Simulation summary

## Ca3Y2Sb4 [C222_1]
r2SCAN results
theoretical density: 4.82 g/cc
formation energy with respect to competing phases: 27 meV per atom
cohesion energy: 4.03 eV per atom

## Sr3NiO5 [P4/mmm]
r2SCAN results
centroid of the occupied O p-projected density of states: -1.58 eV

## Pt3Zn5Sn2 [I-43m]
r2SCAN results
theoretical density: 10.55 g/cc
formation energy with respect to competing phases: 104 meV per atom
cohesion energy: 3.47 eV per atom
Fermi-level density of states: 0.33 per eV per atom

## ScWRe2C3 [P3m1], (10-10) surface
r2SCAN results
surface energy σ: 3.10 J/m^2

## VPd2 [Immm]
r2SCAN results
enthalpy of formation: -0.31 eV per atom

## monoclinic WO2 [P2_1/c]
r2SCAN+U results
mean atomic volume: 11.3 Å³/atom
measured: volume 11.09 Å³/atom (diffraction)

## Bi2PtO6 [P4_2/mnm]
r2SCAN+rVV10 results
theoretical density: 9.57 g/cc
formation energy with respect to competing phases: 120 meV per atom
cohesion energy: 4.09 eV per atom
Fermi-level density of states: 0.22 per eV per atom

## TiFe4Be8 [I4/mmm]
r2SCAN results
enthalpy of formation: -0.17 eV per atom

## TiTaN3 [Ibca]
r2SCANh results
mean atomic volume: 11.0 Å³/atom

## cristobalite-type BPO4
r2SCAN results
theoretical density: 2.79 g/cc
formation energy with respect to competing phases: -185 meV per atom
cohesion energy: 5.97 eV per atom
measured: density 2.807 g/cm³ (tetragonal, X-ray density, hydrothermally grown)

## LiMn3V2Te6 [P-31m]
r2SCAN+rVV10 results
mean atomic volume: 23.3 Å³/atom

## ScNb3Fe8 [R3m]
r2SCAN results
B0: 156 GPa

## ScZn3 [R-3m], NSP calculation
r2SCAN results
mean atomic volume: 16.1 Å³/atom

## FeO(OH) [Pmc2_1]
r2SCAN+U+rVV10 results
theoretical density: 3.97 g/cc
measured: FeO(OH) (goethite, Pnma): density 4.37 g/cm³

## Y2MoN3 [Cmcm]
r2SCAN results
theoretical smallest direct gap: 0.17 eV

## Be23Si5N22(100) surface [Pm]
r2SCAN results
remark: may be polar
surface energy σ: 1.94 J/m^2

## Y4Cu4O9 [Pmm2]
r2SCAN+U results
maximum magnetic moment on an individual atom: 0.58 Bohr magnetons
net magnetization: 0.00 T
energy advantage of parallel spin alignment over the best alternative arrangement: -65 meV per magnetic atom

## Th5AuSiAs3(011) surface [Imm2]
r2SCAN+rVV10 results
surface energy σ: 1.39 J/m^2

## Ga3AlN4 [P6_3mc]
HSE06 results
enthalpy of formation: -0.80 eV per atom

## ZrCo2Zn [Fm-3m]
r2SCAN results
enthalpy of formation: -0.23 eV per atom

## LiHoGe(11-21) surface [P-62m], a different cut
r2SCAN results
surface energy σ: 1.27 J/m^2

## Cr7N [P-1]
r2SCAN results
maximum magnetic moment on an individual atom: 2.74 Bohr magnetons
net magnetization: 0.00 T
absolute value of the spin polarization at EF: 0.00 %

## MnRhZrO5 [P2_1/c]
r2SCAN+U results
remark: the magnetic order is undecided
maximum magnetic moment on an individual atom: 3.52 Bohr magnetons
net magnetization: 0.53 T
energy advantage of parallel spin alignment over the best alternative arrangement: 0.0 meV per magnetic atom

## Fe2VS4 [C2]
r2SCAN+rVV10 results
mean atomic volume: 16.1 Å³/atom